Task: estimate the MACE-MPA-0 (machine-learned potential) result for VIrCo [P63/mmc] (-0.75% biaxial strain in the (0001) plane).
Answer: volume 12.4 Å³ per atom

Task: estimate the r2SCAN meta-GGA result for orthorhombic N<sub>3</sub>Ta<sub>2</sub>V [Amm2, no. 38].
Answer: volume 10.1 Å³ per atom

Q: What does MACE-MPA-0 (machine-learned potential) give for hexagonal AlTi<sub>2</sub> [P6<sub>3</sub>/mmc, no. 194]?
A: The volume is 16.6 Å³ per atom.

Task: estimate the LAK result for tetragonal ordered TiIn<sub>0.5</sub>Ga<sub>0.5</sub> [P4/mmm, no. 123].
Answer: volume 18.1 Å³ per atom

Task: estimate the rVV10 result for monoclinic F<sub>8</sub>Mo<sub>2</sub>O [C2/m, no. 12].
Answer: volume 15.3 Å³ per atom

Task: estimate the DFT-LDA result for trigonal Al<sub>2</sub>Ga<sub>4</sub>PSb<sub>5</sub> [P3m1, no. 156].
Answer: volume 26.6 Å³ per atom

Experiment gives unstrained AgAuCl4 (C2/c) a volume of 24.88 Å³/atom (diffraction).
Task: estimate the DFT-LDA result for monoclinic silver tetrachloroaurate (AgAuCl<sub>4</sub>) [C2/c, no. 15] (+2% equibiaxial strain in (001)).
Answer: volume 21.8 Å³ per atom

Task: estimate the DFT-LDA result for CuAlSTe [I212121].
Answer: volume 21.5 Å³ per atom

Task: estimate the DFT-LDA result for tetragonal F<sub>4</sub>LuS<sub>4</sub>Sc<sub>3</sub> [I4mm, no. 107] (+2.25% equibiaxial strain in (110)).
Answer: volume 13.7 Å³ per atom

Q: What does DFT (PBEsol) give for cubic CuHf<sub>2</sub>Ru [Fm-3m, no. 225] (-1.6% [110] uniaxial strain)?
A: The volume is 16.5 Å³ per atom.

Measurements on Au (Fm-3m) find a volume of 16.96 Å³/atom (diffraction).
Q: What does GAM give for Au [Fm-3m]?
A: The volume is 18.8 Å³ per atom.

Task: estimate the DFT-LDA result for hexagonal STeTi [P-6m2, no. 187].
Answer: volume 20.6 Å³ per atom

Task: estimate the r2SCAN meta-GGA result for orthorhombic Ga<sub>3</sub>GeSr<sub>2</sub> [Pmm2, no. 25].
Answer: volume 25.2 Å³ per atom

Task: estimate the OFR2 result for trigonal ordered In<sub>0.5</sub>Al<sub>0.5</sub>N [P3m1, no. 156] (+1% equibiaxial strain in (11-20)).
Answer: volume 13.1 Å³ per atom

Task: estimate the DFT (PBEsol) result for cubic Cs<sub>2</sub>H<sub>6</sub>IrK [Fm-3m, no. 225].
Answer: volume 16.7 Å³ per atom

Task: estimate the r2SCAN meta-GGA result for Hf3SnS8 [P2].
Answer: volume 22.1 Å³ per atom

Q: What does r2SCAN meta-GGA give for tetragonal Ga<sub>4</sub>Ta<sub>2</sub>Zr [I4/mmm, no. 139]?
A: The volume is 16.9 Å³ per atom.

In the lab, unstrained Mg3BN3 (P63/mmc) shows a volume of 12.46 Å³/atom (diffraction).
Q: What does rVV10 give for tetragonal magnesium boronitride (Mg<sub>3</sub>BN<sub>3</sub>) [P4/mmm, no. 123] (-1% equibiaxial strain in (001))?
A: The volume is 10.7 Å³ per atom.

Task: estimate the HISS+SOC result for rhombohedral ordered HgS<sub>0.25</sub>Se<sub>0.5</sub>Te<sub>0.25</sub> [R3m, no. 160].
Answer: volume 29.0 Å³ per atom

Q: What does DFT (PBEsol) give for cubic GaNiRuSc [F-43m, no. 216]?
A: The volume is 13.9 Å³ per atom.

Task: estimate the r2SCAN meta-GGA result for tetragonal IrMnRu<sub>2</sub>V<sub>2</sub> [I4/mmm, no. 139] (remark: not the ground state).
Answer: volume 13.7 Å³ per atom

Task: estimate the r2SCAN meta-GGA result for monoclinic CaMgS<sub>3</sub>Sr [C2/c, no. 15].
Answer: volume 22.8 Å³ per atom

Q: What does PBEsol+D3(BJ) give for tetragonal ordered MgS<sub>0.2</sub>Te<sub>0.8</sub> [I-4, no. 82]?
A: The volume is 29.7 Å³ per atom.

Task: estimate the AM05 result for Ta4CN [C2/m].
Answer: volume 13.4 Å³ per atom